compound & symmetry & case & measured & functional & remark & result \\
\hline
gallium monophosphide & P42/mnm, no. 136 & - & GaP (F-43m): volume 20.24 Å³/atom (diffraction) & PET-OMAD-S (machine-learned potential) & - & average volume per atom 21.2 Å³/atom \\
wurtzite-derived beryllium silicon nitride & - & -0.8% biaxial strain parallel to (001) & - & r2SCAN & - & lowest Γ-point phonon frequency excluding acoustic modes (imaginary reported as negative) 303.4 1/cm; average high-frequency dielectric constant 4.266; n∞ (orientational average) 2.065 \\
RbLiZnS2 & I-4m2 & - & - & r2SCAN & - & formation energy per atom -1.34 eV atom⁻¹ \\
ScAl3N4 & Amm2 & at 20 GPa & - & PBEsol & - & average volume per atom 10.4 Å³/atom \\
YbNi4Cd & F-43m & -1% biaxial strain in the (111) plane & - & HISS & - & near-Fermi-level density of states (DOS, window half-width ≈ 0.2 eV) 0.474 states/eV per atom; E(ε) − E(0) 1.834 meV per atom; avg. in-plane stress (+ = tension) -2.236 GPa \\
Nb4B2SnTe & P-6m2, no. 187 & -2.4% axial strain in the [11-20] direction & - & r2SCAN & - & near-Fermi-level density of states (DOS, window half-width ≈ 0.2 eV) 0.407 states/eV per atom; E(ε) − E(0) 5.878 meV per atom; uniaxial normal stress (compression negative) -4.806 GPa \\
ordered Mg1.75Zn0.25Si & P-43m, no. 215 & - & - & SevenNet-0 (machine-learned potential) & - & compression modulus 59 GPa \\
BaCu2SiS3Se & P1 & - & - & r2SCAN & - & directional harmonic mean hole mass ⟨1/mh*⟩⁻¹ 0.902 m_e \\
Y2Pt2Au & Immm, no. 71 & - & - & PBEsol & doubtful: the average over energy may be far from the value at the Fermi level itself, and can even change the other way & near-Fermi-level density of states (DOS, window half-width ≈ 0.2 eV) 0.474 states/eV per atom \\
LaNiZnGe & R3m, no. 160 & - & - & HSE12+SOC & - & near-Fermi-level density of states (DOS, window half-width ≈ 0.2 eV) 0.421 states/eV per atom; average vF 5.636 10⁵ m/s \\
magnesium monosulfide & P63mc, no. 186 & - & MgS (Fm-3m): volume 17.61 Å³/atom (diffraction) & PBEsol & - & average volume per atom 22.5 Å³/atom \\
Mg4ZnCdS6 & C2/m, no. 12 & external pressure of 20 GPa & - & PET-OMAD-S (machine-learned potential) & - & average volume per atom 14.7 Å³/atom \\